rhombohedral antimony(III) iodide
functional: DFT-r2SCAN
ε_inf: 6.78
lab value: electronic permittivity = 4.4 (along c)

Hg3Se2Br2 (P-4m2, No. 115)
functional: r2SCAN+rVV10
average volume per atom: 31 Å³ per atom
lab value: Hg3Se2Br2 (C2/m): volume = 28.79 Å³/atom (diffraction)

OsP3 (P-1, No. 2)
functional: DFT-r2SCAN
E_f: -0.4 eV atom⁻¹

Ca2IrH5 (I4mm)
functional: DFT-r2SCAN
E_f: -0.7 eV atom⁻¹

YRhH4 (Cmcm, No. 63)
functional: DFT-PBEsol
net magnetization: 0.0 μ_B/atom

LiIrGa (P63/mmc, No. 194)
functional: DFT-r2SCAN
average volume per atom: 13 Å³ per atom

NaScZr2N4 (R-3m)
functional: DFT-r2SCAN
ρ: 5.07 g/cm3
signed distance to the hull of all other phases (positive above): 1 meV atom⁻¹
E_coh per atom: 6.20 eV atom⁻¹

Ca2Rh2Zn (C2/c, No. 15)
functional: DFT-r2SCAN
net magnetization: 0.0 μ_B/atom